First-principles data

With DFT (PBE), we obtain for Si2CGe in R3m (+0.5% biaxial strain in the (0001) plane) a volume of 15.5 Å³ per atom.
With DFT (PBEsol), we obtain for TaSi3C2Ge2 in P3m1, No. 156 (under an applied pressure of 15 GPa) a volume of 12.9 Å³ per atom.
With optB86b-vdW, we obtain for ZrW2N3 in I4/mmm, No. 139 a volume of 10.7 Å³ per atom.
With WC, we obtain for ScInAlN3 in P3m1, No. 156 (under biaxial strain of +0.5% in the (0001) plane) a volume of 10.8 Å³ per atom.
In experiments on CuCrO2 (R-3m), the volume is 10.91 Å³/atom (diffraction). Calculations on CuCrO2 in R-3m with DFT-LDA (remark: not the ground state) yield a volume of 10.4 Å³ per atom.
With DFT (PBE), we obtain for Ru6Rh7Co in P3m1 (+1% biaxial strain in the (0001) plane) a volume of 13.9 Å³ per atom.
In experiments on PbTe (Fm-3m), the volume is 33.60 Å³/atom (diffraction). With DFT-LDA, we obtain for rocksalt lead telluride a volume of 32.5 Å³ per atom.
Calculations on W4GaS8 in F-43m, No. 216 with GFN1-xTB (tight binding) yield a volume of 17.9 Å³ per atom.
Calculations on LuScSi2O7 in C2, No. 5 (uniaxially strained by -0.75% along [100]) with DFT (PBE) yield a volume of 12.2 Å³ per atom.
Calculations on Mn2CoAgSb2 in R3m, No. 160 with MACE-MPA-0 (machine-learned potential) yield a volume of 19.4 Å³ per atom.
With CHGNet 0.3.0 (machine-learned potential), we obtain for NiAlF5 in C2/m, No. 12 (under biaxial strain of +1.6% in the (001) plane) a volume of 12.0 Å³ per atom.
Experiment gives unstrained FeAs (Pnma) a volume of 13.81 Å³/atom (diffraction). With MACE-MPA-0 (machine-learned potential), we obtain for MnP-type iron arsenide in Pnma, No. 62 (under biaxial strain of -0.8% in the (001) plane) a volume of 13.0 Å³ per atom.